Calculated properties

formula & space group & observed & theory & result \\
\hline
SrCu$_{4}$Al$_{6}$ & P$\bar{6}$m2 & - & r2SCAN & lightness in the CIE L*a*b* color space 84; a* 2; CIE b* 0.00; C* (CIELAB color) 2 \\
Ti$_{2}$Co$_{12}$P$_{7}$ & P$\bar{6}$ & - & r2SCAN & C11 390 GPa; C12 173 GPa; C13 155 GPa; C33 347 GPa; C44 120 GPa \\
ScZrRu & C2/m & - & r2SCAN & density of states at the Fermi level 1.04 per eV per atom \\
C$_{3}$H$_{18}$N$_{9}$O$_{8}$Ta & Pc & volume = 9.81 Å³/atom (293 K, diffraction) & r²SCAN+rVV10 & volume 9.6 Å³/atom \\
GdFeSb$_{3}$ & Pbcm & - & r2SCAN & electronic density of states N(E$_{F}$) with SO coupling 0.38 per eV per atom \\
Li$_{2}$Rh & P6/mmm & - & r2SCAN & lightness in the CIE L*a*b* color space 86; a* 0.00; CIE b* 0.00; C* (CIELAB color) 0.00 \\
NbAuAl & I4mm & - & r2SCAN & size of the Al NMR quadrupolar coupling C$_{Q}$ 3.69 MHz; max. NQR freq. (Al) 1.11 MHz \\
BaMo$_{2}$(P$_{2}$O$_{7}$)$_{2}$ & C2/c & - & r²SCAN+U & m$_{h}$* along c 2.9 m_e; hole effective mass along [010] 30 m_e \\
KCd$_{4}$SbP$_{2}$ & R$\bar{3}$m & - & r²SCAN+rVV10 & size of the Sb NMR quadrupolar coupling C$_{Q}$ 63.0 MHz; max. NQR freq. (Sb) 18.9 MHz; zz component of the P electric-field-gradient tensor in its principal axis system -0.45 ×10²¹ V/m²; phosphorus electric field gradient (EFG) asymmetry parameter 0.00 \\
Sc$_{2}$SnS & R$\bar{3}$m & - & r2SCAN & lightness in the CIE L*a*b* color space 80; a* -2; CIE b* 8; C* (CIELAB color) 8 \\
Re$_{4}$Si$_{7}$ & Cm & ReSi1.75 (alloy, triclinic, P1): band gap = 0.12 eV (298 K, indirect, optical measurements) & HSE06 & calculated electronic band gap 0.52 eV \\
TaRu$_{2}$Pd & P4/mmm & - & r2SCAN & ω$_{p}$ 6.06 eV; root-mean-square Fermi velocity 5.49 ×10⁵ m/s; ρλ 8.08 ×10⁻¹⁶ Ω m²; min. plasma freq. 5.55 eV; largest principal plasma frequency 6.30 eV; ρ × λ (best axis) 7.47 ×10⁻¹⁶ Ω m² \\
Ir$_{7}$Zn$_{5}$B$_{3}$ & Pmma & - & r2SCAN & iridium 5d density of states at the Fermi energy per eV per iridium atom 0.37; zinc 3d density of states at the Fermi energy per eV per zinc atom 0.014; boron 2p density of states at the Fermi energy per eV per boron atom 0.13 \\
V$_{3}$GeC & Cmcm & - & r2SCAN & abs. cross section per particle volume (small sphere in water, 400–700 nm) 15 μm²/μm³; abs. cross section per particle volume (small sphere in water, 700–1350 nm) 4.3 μm²/μm³ \\
sternbergite (AgFe2S3) & Cmce & - & r2SCAN & K/G 3.01; speed of longitudinal sound waves 3.65 km/s; v$_{t}$ 1.75 km/s; mean acoustic wave velocity 1.97 km/s; θ$_{D}$ 214 K; glass limit of κ$_{lat}$ 0.53 W m-1 K-1 \\
CoPdZn$_{2}$ & P4/mmm & - & r2SCAN & highest spin moment in any atom-centred sphere 1.73 Bohr magnetons \\
LiYb$_{2}$F$_{7}$ & Cmm2 & - & r2SCAN & electron effective mass 35.00 m_e \\
Yb3Ge8 & P-1 & - & r2SCAN & n(Ge 4p) per atom summed over filled states 2.6; occupied Ge 4p band center relative to the Fermi level -3.13 eV \\
Li$_{2}$SrNpBr$_{8}$ & P$\bar{1}$ & - & r²SCAN+U & size of the Sr NMR quadrupolar coupling C$_{Q}$ 35.0 MHz; max. NQR freq. (Sr) 5.47 MHz \\
NbPdPt$_{2}$ & Pmmn & - & r2SCAN & modulus of elasticity in shear 91.6 GPa; E-modulus 245 GPa; transverse contraction ratio 0.34; calculated density 15.8 g/cm³; bulk modulus B 255 GPa; universal anisotropy index A^U 0.48 \\
Pb$_{4}$ZrTi$_{3}$O$_{12}$ & I4mm & - & r2SCAN & splitting of the top two valence bands 0.00 eV \\
Sc$_{4}$SbPSe$_{2}$ & P2/m & - & r2SCAN & interband imaginary permittivity ε″ at 0.5 eV 6.7; interband imaginary permittivity ε″ at 0.75 eV 3.1; interband imaginary permittivity ε″ at 1 eV 11; interband imaginary permittivity ε″ at 1.25 eV 7.4; interband imaginary permittivity ε″ at 1.5 eV 7.6; interband imaginary permittivity ε″ at 2 eV 8.1 \\
YRuF$_{6}$ & R$\bar{3}$ & - & r2SCAN & in-plane (ab) hole effective mass 20 m_e; m$_{h}$* along c 10 m_e \\
C22H18CuEr2N2O18 & P-1 & - & r²SCAN+rVV10 & n(Cu 3d) per atom summed over filled states 9.2; band center ε_3d − E$_{VBM}$ of occupied Cu states -2.12 eV; n(C 2p) per atom summed over filled states 2.3; band center ε_2p − E$_{VBM}$ of occupied C states -5.51 eV; n(O 2p) per atom summed over filled states 4.7; band center ε_2p − E$_{VBM}$ of occupied O states -3.85 eV \\